Pt3AuSn8 [R-3], at 3 GPa by CHGNet 0.3.0 (machine-learned potential) => V/N 23.0 Å³ per atom
double perovskite Ba2CuOsO6, -4.5% biaxial strain in the (001) plane by DFT (PBEsol) => V/N 13.1 Å³ per atom
Al2PAs [R3m], -2.4% biaxial strain in the (10-10) plane by DFT (r2SCAN) => V/N 20.9 Å³ per atom
Ag12Bi3Sn [P4/mmm] by vdW-DF => V/N 22.4 Å³ per atom
KSbSe2 [P4/mbm] by MS1 => V/N 30.2 Å³ per atom [experiment: KSbSe2 (P-1): volume 30.48 Å³/atom (diffraction)]
Co2Cu2In2BiSb [P1], P1 order with 67% unlike pairs by SevenNet-l3i5 (machine-learned potential) => V/N 17.8 Å³ per atom
HfWTi2Si4 [Pmm2], at 3 GPa by DFT (r2SCAN) => V/N 15.2 Å³ per atom
Ti6RhCu [Pmmm] by DFT (r2SCAN) => V/N 15.8 Å³ per atom